Task: estimate the PBE result for LiFePO4 (space group Pnma).
Answer: heat of formation -1.93 eV/atom
In the lab, it shows a formation enthalpy of -1616 kJ/mol, or -2.393 eV/atom (high-temperature drop calorimetry).

Q: What does vdW-DF2 give for K2ZnSn2Se6 (space group P4/ncc)?
A: The heat of formation is -0.74 eV/atom.

Task: estimate the PBEsol result for tungsten oxytetrafluoride (space group P1̄) (remark: it relaxed far from the starting structure).
Answer: heat of formation -2.59 eV/atom
Experiment gives WOF4 (monoclinic, C2/m) a formation enthalpy of -1445 kJ/mol, or -2.496 eV/atom.

Task: estimate the PBE result for GdPd3 (space group Pm-3m).
Answer: heat of formation -0.84 eV/atom
As measured, GdPd3 (Pm-3m) has a formation enthalpy of -319 kJ/mol (powder, direct synthesis calorimetry).

Q: What does LAK give for spinel zinc ferrite (space group Fd3̄m)?
A: The heat of formation is -1.80 eV/atom.
Experimentally, it has a formation enthalpy of -1179.1 kJ/mol, or -1.7458 eV/atom (cubic, 298 K).

Q: What does vdW-DF2 give for hexagonal copper(II) selenide?
A: The heat of formation is -0.18 eV/atom.
Measurements on CuSe (P63/mmc) find a formation enthalpy of -0.205 eV/atom (α, 298.15 K, direct synthesis calorimetry).

Task: estimate the vdW-DF3-opt2 result for FeB-type thorium monosilicide.
Answer: heat of formation -0.70 eV/atom
Experimentally, it has a formation enthalpy of -126 kJ/mol, or -0.653 eV/atom (298 K).

Task: estimate the r2SCAN+D3 result for EuZnGeS₄ (space group Fddd).
Answer: heat of formation -1.14 eV/atom